DFT results

| formula | symmetry | case | functional | remark | V/N [A^3/atom] | experiment |
|---|---|---|---|---|---|---|
| orthorhombic CdLi<sub>2</sub>SiO<sub>4</sub> | C222<sub>1</sub> | - | DFT (PBE) | - | 12.1 | CdLi2SiO4 (Pnma): volume 11.11 Å³/atom (diffraction) |
| In2GaSb2As | Cm | - | PET-MAD-S 1.6 (machine-learned potential) | - | 30.6 | - |
| Ga5As3Sb2 | R3m | -0.5% biaxial strain in the (0001) plane | DFT (PBE) | - | 26.1 | - |
| orthorhombic SnCu<sub>6</sub>Sb | Pmm2 | +1.5% strain applied along the [001] axis | PET-OMAD-S (machine-learned potential) | - | 14.1 | - |
| cubic AuCs<sub>2</sub>AsCl<sub>6</sub> | Fm-3m | - | PET-MAD-S 1.6 (machine-learned potential) | - | 28.3 | - |
| cubic cobalt(II,III) oxide | - | - | DFT (PBEsol) | not the ground state | 9.1 | volume 9.37 Å³/atom (diffraction) |
| trigonal ordered Sb<sub>0.5</sub>P<sub>1.5</sub>Al | P3m1 | - | DFT (r2SCAN) | - | 23.7 | - |
| trigonal ordered In<sub>0.5</sub>Al<sub>0.5</sub>P | P3m1 | - | DFT (PBEsol) | - | 22.8 | - |
| cubic Pb<sub>3</sub>Sr | Pm-3m | - | DFT (r2SCAN) | - | 31.4 | Pb3Sr (P4/mmm): volume 30.84 Å³/atom (diffraction) |
| orthorhombic InCd<sub>2</sub>O | Cmcm | - | DFT (PBE) | - | 20.0 | - |
| rhombohedral Al<sub>4</sub>AgPtRu<sub>2</sub> | R-3m | - | DFT-LDA | - | 13.6 | - |
| Hg2AsBr | P3m1 | - | SevenNet-0 (machine-learned potential) | - | 28.7 | - |
| trigonal HfZr<sub>2</sub>O<sub>6</sub> | P-3m1 | - | DFT (PBE) | - | 11.1 | - |
| SiBr4 | P21/c | -0.75% uniaxial strain along [001] | PET-MAD-S 1.6+D3(BJ) (machine-learned potential) | - | 33.1 | unstrained SiBr4 (P21/c): volume 33.91 Å³/atom (147 K, diffraction) |
| tetragonal NiCo<sub>3</sub>Fe<sub>4</sub> | I4/mmm | biaxial ε<sub>∥</sub> = -2.4%, (100) plane | EAM (force field) | - | 11.1 | - |
| B2 CoAl | Pm-3m | +2% uniaxial strain along [111] | DFT (r2SCAN) | - | 11.4 | - |
| trigonal Ga<sub>5</sub>YN<sub>6</sub> | P-3m1 | - | DFT (r2SCAN) | - | 10.3 | - |
| rhombohedral ordered ZnS<sub>0.8</sub>Se<sub>0.2</sub> | R3m | 6 GPa | PET-OMat-S (machine-learned potential) | - | 19.3 | - |
| trigonal Mg<sub>3</sub>Se<sub>2</sub>Te | P3m1 | - | PET-OMat-S (machine-learned potential) | - | 29.4 | - |
| orthorhombic NiPtCoRu | Pmmm | - | DFT (PBE) | doubtful | 13.0 | - |
| rhombohedral In<sub>2</sub>CN | R-3m | - | DFT (PBE) | - | 13.6 | - |
| rhombohedral NiCo<sub>3</sub>Si<sub>4</sub> | R3 | - | PET-OMAD-S (machine-learned potential) | - | 10.6 | - |
| trigonal Zn<sub>3</sub>BeTe<sub>4</sub> | P3m1 | - | DFT (PBEsol) | - | 26.5 | - |
| tetragonal V<sub>2</sub>TaO<sub>6</sub> | P4<sub>2</sub>nm | - | PBE+U | - | 11.1 | - |
| tetragonal Ta<sub>3</sub>Ca<sub>2</sub>NaO<sub>10</sub> | P4/mmm | - | SevenNet-l3i5+D3(BJ) (machine-learned potential) | - | 14.3 | - |
| orthorhombic VZrSi<sub>2</sub> | Pmmm | - | MACE-MPA-0 (machine-learned potential) | - | 15.4 | - |
| monoclinic LiSbO<sub>2</sub> | C2/c | - | DFT (PBEsol) | - | 12.4 | - |
| tetragonal gallium phosphate (GaPO<sub>4</sub>) | I-4 | +3.6% strain applied along the [110] axis | DFT (r2SCAN) | - | 15.3 | unstrained GaPO4 (P3121): volume 12.60 Å³/atom (173 K, diffraction) |
| zinc-blende ZnS | F-43m | - | DFT (PBEsol) | - | 19.2 | volume 19.09 Å³/atom (diffraction) |
| rhombohedral ZnPd<sub>3</sub> | R-3m | - | PET-OMat-S (machine-learned potential) | - | 15.0 | - |
| TaTiRu2Co2 | Imm2 | -4.5% biaxial strain in the (010) plane | rev-vdW-DF2 | - | 13.2 | - |
| orthorhombic Al<sub>2</sub>TiLa<sub>3</sub>O<sub>9</sub> | Cmmm | biaxial ε<sub>∥</sub> = -0.8%, (001) plane | SevenNet-0 (machine-learned potential) | - | 11.4 | - |